Compound & Space group & System & Method & Remark & Result & lab value \\
\hline
RbMnPBr & Cc & - & GGA-PBEsol & not the ground state & magnetic moment 0.50 μB per atom & - \\
trigonal C2PdRb2 & P-3m1 & - & GGA-PBEsol & - & lowest optical phonon frequency at Γ (imaginary shown as negative) 38.28 cm^-1; relative permittivity ε_r (electronic contribution, averaged over directions) 5.359; mean long-wavelength refractive index 2.315 & - \\
M'-yttrium tantalate & - & +1.2% isotropic strain within the (010) plane & GGA-PBEsol & - & strain-induced change in total energy 3.504 meV per atom; avg. in-plane stress (+ = tension) 3.973 GPa & - \\
tetragonal Nd2NiO4 & I4/mmm & -1% isotropic strain within the (110) plane & LAK & doubtful: the cells may be in different spin or electronic states, so their differences needn't come from the stated change & electronic density of states near the Fermi level (within about 0.2 eV) 0.544 states/eV per atom; spin polarization near the Fermi level 96.80 % & - \\
monoclinic Mo3O12W & Pm & +2.4% strain applied along the [100] axis & rev-vdW-DF2 & - & volume per atom 12.9 Å3/atom & - \\
CsLi3S2 & P-3m1 & +2% biaxial strain in the (0001) plane & GGA-PBE & - & volume per atom 34.2 Å3/atom & - \\
BiSb5Te9 & - & 2D form, uniaxially strained in-plane by -1%, normal to a shortest lattice vector & HSE06@PBE & - & EA 4.14 eV & - \\
tetragonal Bi2ClLaO4 & P4/mmm & - & PET-OMat-S (machine-learned potential) & - & lowest optical phonon frequency at Γ (imaginary shown as negative) 43.95 cm^-1 & - \\
monoclinic AlGaS3 & C2/m & - & GGA-PBE & - & density 3.306 g cm⁻³; mean nearest-neighbour distance 2.317 Å; a-axis length 15.51 Å; b 3.643 Å; cell length c 7.035 Å; β (conventional cell) 102.9 deg & - \\
tetragonal HgBr (mercurous bromide) & I4/mmm & applied [110]–[001] shear of +1.12% & LDA & - & average electron effective mass 0.34 m_0 & - \\
hexagonal Co5Ru3 & P-6m2 & - & PET-OMat-S (machine-learned potential) & - & heat of formation 0.12 eV per atom & - \\
Zn2SSe & P3m1 & +0.8% biaxial strain in the (0001) plane & r²SCAN & - & a-axis length 3.933 Å; cell length c 12.76 Å; density 4.697 g cm⁻³; mean nearest-neighbour distance 2.378 Å; shortest bond length from Se to its first coordination sphere 2.430 Å; d_max from Se to its first coordination shell 2.460 Å & - \\
W & Im-3m & - & MACE-MPA-0 (machine-learned potential) & - & polycrystalline shear modulus in the Voigt-Reuss-Hill approximation 150.8 GPa; Hill-averaged Young's modulus 398.1 GPa; stiffness matrix element C11 586.7 GPa; stiffness matrix element C12 258.7 GPa; stiffness matrix element C44 142.7 GPa & shear modulus = 160.6 GPa (bcc), Young's modulus = 407 GPa (bcc, 293 K), C11 = 521 GPa (single crystal), C12 = 204.53 GPa (bcc, single crystal, 300 K), C44 = 160 GPa (bcc) \\
trigonal AlBN2 & P3m1 & -1.2% isotropic strain within the (0001) plane & GGA-PBEsol & - & out-of-plane strain ε_⊥ for the (0001) orientation 0.423 % & - \\
purple plague (AuAl2) & Fm-3m & +1% uniaxial strain along [111], other dimensions held & r²SCAN & without LO-TO splitting & ω_max(Γ) 259 cm^-1 & - \\
hexagonal AuO2Y & P63/mmc & +1.5% isotropic strain within the (0001) plane & GGA-PBE & - & a-axis length 3.635 Å; cell length c 12.00 Å; density 7.689 g cm⁻³; mean nearest-neighbour distance 2.102 Å; shortest bond length from O to its first coordination sphere 2.032 Å; d_max from O to its first coordination shell 2.311 Å & - \\
cubic RbBr (rubidium bromide) & Pm-3m & -1% isotropic strain within the (001) plane & LDA & without LO-TO splitting & ω_max(Γ) 93 cm^-1 & RbBr (Fm-3m): highest zone-centre phonon = 88 cm⁻¹ (film, far-infrared transmission) \\
WMo3S8 & - & sheet, +1.5% uniaxial strain along a shortest lattice vector & GGA-PBEsol & doubtful & hole effective mass m_h* harmonically averaged over directions 0.515 m_0 & - \\
gamma-Ge3N4 & Fd-3m & - & r²SCAN & - & volume per atom 9.9 Å3/atom & - \\
PbSi3C3Sn & P3m1 & - & r²SCAN & doubtful: it includes the strain energy of another functional's geometry & heat of formation -0.03 eV per atom & - \\
cubic CoTi & Pm-3m & - & EAM (force field) & not the ground state & B_0 129 GPa & bulk modulus = 154 GPa \\
rhombohedral As5Ga4In3Sb2 & R3m & - & PET-OMAD-S (machine-learned potential) & - & B_0 52 GPa & - \\
trigonal SSeSi & P3m1 & - & PET-MAD-S 1.6+D3(BJ) (machine-learned potential) & - & heat of formation -0.54 eV per atom & - \\
orthorhombic ClIIn2 & Amm2 & - & GW (G0W0 from PBE) & - & computed bandgap energy 1.86 eV & - \\